Computed values

WSSe (P-6m2), (0001) plane strained biaxially by -0.8% by PBE+D3(BJ) (remark: without LO-TO splitting) -> highest phonon wavenumber at q = 0 (without LO–TO splitting) 432 cm^-1; vs measured: WSSe (P3m1): highest zone-centre phonon 422 cm⁻¹ (film, 1 layer, 10 K, Raman)